Task: estimate the PET-OMat-S (machine-learned potential) result for InGaNSb in Pm.
Answer: lowest optical-branch frequency at the BZ center (negative for an imaginary mode) 31.90 cm⁻¹

Task: estimate the PBEsol result for SnCuPF in P4/mmm.
Answer: lowest optical-branch frequency at the BZ center (negative for an imaginary mode) -102.3 cm⁻¹

Q: What does PBEsol give for rhombohedral Ga1 N1 in R-3m, No. 166?
A: The lowest optical-branch frequency at the BZ center (negative for an imaginary mode) is 106.6 cm⁻¹.

Q: What does PET-OMat-S (machine-learned potential) give for tetragonal La1 O6 Ti2 Y1 in P4/mmm, No. 123?
A: The lowest optical-branch frequency at the BZ center (negative for an imaginary mode) is -200.6 cm⁻¹.

Q: What does SevenNet-0 (machine-learned potential) give for RuCo3 in Cmc21?
A: The lowest optical-branch frequency at the BZ center (negative for an imaginary mode) is 94.01 cm⁻¹.

Q: What does LDA give for Ni2NBr in P-4m2?
A: The lowest optical-branch frequency at the BZ center (negative for an imaginary mode) is 96.75 cm⁻¹.

Task: estimate the r²SCAN result for cubic Cd1 Hg3 Se4 in P-43m, No. 215 (-1% biaxial strain in the (001) plane).
Answer: lowest optical-branch frequency at the BZ center (negative for an imaginary mode) 11.78 cm⁻¹

Q: What does PBEsol give for tetragonal Na1 P1 Zn1 in P4/nmm, No. 129 (+3% uniaxial strain along [001], other dimensions held)?
A: The lowest optical-branch frequency at the BZ center (negative for an imaginary mode) is 108.5 cm⁻¹.

Q: What does LDA give for CeRu4P12 in Im-3 (at 4 GPa)?
A: The lowest optical-branch frequency at the BZ center (negative for an imaginary mode) is 92.34 cm⁻¹.

Q: What does MACE-MPA-0 (machine-learned potential) give for Cu3Au-type NaPb3?
A: The lowest optical-branch frequency at the BZ center (negative for an imaginary mode) is 46.77 cm⁻¹.

Q: What does PBE give for rhombohedral Al1 Mg1 O4 Sc1 in R3m, No. 160?
A: The lowest optical-branch frequency at the BZ center (negative for an imaginary mode) is 139.4 cm⁻¹, the direction-averaged optical dielectric constant is 3.659, the directionally averaged long-wavelength refractive index is 1.913 and the extraordinary minus ordinary refractive index is -0.114.
Measurements on Al1 Mg1 O4 Sc1 (R-3m) find a refractive index of 1.7489 (at 1690 nm, along c, Mueller-matrix ellipsometry).

Task: estimate the PBE result for rhombohedral Al1 Ga1 In2 O6 in R3, No. 146.
Answer: lowest optical-branch frequency at the BZ center (negative for an imaginary mode) 130.9 cm⁻¹

Q: What does rev-vdW-DF2 give for rhombohedral As2 Mg2 Na1 in R-3m, No. 166?
A: The lowest optical-branch frequency at the BZ center (negative for an imaginary mode) is -53.24 cm⁻¹.

Task: estimate the EAM (force field) result for fluorite-type Al2Cu (+3% biaxial strain in the (001) plane, other dimensions held).
Answer: lowest optical-branch frequency at the BZ center (negative for an imaginary mode) 192.0 cm⁻¹

Task: estimate the PBE result for wurtzite ZnO.
Answer: lowest optical-branch frequency at the BZ center (negative for an imaginary mode) 92.36 cm⁻¹

Q: What does PBE give for AlIn in P4/mmm (+1.5% uniaxial strain along [001])?
A: The lowest optical-branch frequency at the BZ center (negative for an imaginary mode) is 96.93 cm⁻¹.

Q: What does MACE-MPA-0+D3(BJ) (machine-learned potential) give for orthorhombic Lu3 Nb1 O7 in Cmmm, No. 65?
A: The lowest optical-branch frequency at the BZ center (negative for an imaginary mode) is -190.1 cm⁻¹.

Q: What does SevenNet-l3i5 (machine-learned potential) give for orthorhombic As2 Ge1 Mg1 in Pna21, No. 33?
A: The lowest optical-branch frequency at the BZ center (negative for an imaginary mode) is 49.60 cm⁻¹.

Task: estimate the MACE-MPA-0 (machine-learned potential) result for orthorhombic Cd1 Hg2 Se3 in Imm2, No. 44.
Answer: lowest optical-branch frequency at the BZ center (negative for an imaginary mode) 24.24 cm⁻¹

Q: What does SevenNet-l3i5 (machine-learned potential) give for Ga3AlPSb3 in P3m1?
A: The lowest optical-branch frequency at the BZ center (negative for an imaginary mode) is 37.09 cm⁻¹.

Q: What does MACE-MPA-0+D3(BJ) (machine-learned potential) give for CaPb2Ti3O9 in P4mm?
A: The lowest optical-branch frequency at the BZ center (negative for an imaginary mode) is 34.46 cm⁻¹.

Q: What does r²SCAN give for L12 LaPd3 in Pm-3m, No. 221?
A: The lowest optical-branch frequency at the BZ center (negative for an imaginary mode) is 96.04 cm⁻¹.

Q: What does PET-OMat-S (machine-learned potential) give for monoclinic Ag1 Al1 Cu2 in P2/m, No. 10?
A: The lowest optical-branch frequency at the BZ center (negative for an imaginary mode) is 39.93 cm⁻¹.

Q: What does LDA give for hexagonal Hg1 Se2 Zn1 in P63mc, No. 186?
A: The lowest optical-branch frequency at the BZ center (negative for an imaginary mode) is 22.28 cm⁻¹.

Task: estimate the MACE-MPA-0 (machine-learned potential) result for orthorhombic As1 Ba2 O6 Ta1 in Pmm2, No. 25.
Answer: lowest optical-branch frequency at the BZ center (negative for an imaginary mode) -339.1 cm⁻¹

Q: What does PET-MAD-S 1.6+D3(BJ) (machine-learned potential) give for PbSnPAs in R3m (on the lattice of PbSnPSb)?
A: The lowest optical-branch frequency at the BZ center (negative for an imaginary mode) is 37.19 cm⁻¹.

Q: What does MACE-MPA-0 (machine-learned potential) give for cubic Ga4 P1 Sb3 in P-43m, No. 215 (on the lattice of In4Sb3P)?
A: The lowest optical-branch frequency at the BZ center (negative for an imaginary mode) is 72.44 cm⁻¹.

Q: What does PBE give for rhombohedral Al2 O3 in R-3, No. 148 (-4.5% biaxial strain in the (0001) plane)?
A: The lowest optical-branch frequency at the BZ center (negative for an imaginary mode) is 280.9 cm⁻¹, the direction-averaged optical dielectric constant is 3.071, the directionally averaged long-wavelength refractive index is 1.752 and the extraordinary minus ordinary refractive index is -0.006.
In the lab, unstrained Al2 O3 (amorphous) shows an electronic permittivity of 3.2. In the lab, unstrained Al2 O3 (phase not stated) shows a refractive index of 1.76 (mean index). In the lab, unstrained Al2 O3 (sapphire, R-3c) shows a size of the birefringence of 0.008 (single crystal, at 1053 nm).

Task: estimate the MACE-MPA-0 (machine-learned potential) result for Sr2TiNbO6 in P4/mmm.
Answer: lowest optical-branch frequency at the BZ center (negative for an imaginary mode) 72.77 cm⁻¹

Q: What does SevenNet-0 (machine-learned potential) give for CsKNO8Br in I-4m2?
A: The lowest optical-branch frequency at the BZ center (negative for an imaginary mode) is 25.44 cm⁻¹.

Task: estimate the PBE result for a 2D form of Mo1 S2 (+1% uniaxial strain along a shortest lattice vector, other dimensions held).
Answer: lowest optical-branch frequency at the BZ center (negative for an imaginary mode) 274.3 cm⁻¹

Q: What does PET-OMat-S (machine-learned potential) give for hexagonal B1 C1 Os1 in P-6m2, No. 187?
A: The lowest optical-branch frequency at the BZ center (negative for an imaginary mode) is -241.2 cm⁻¹.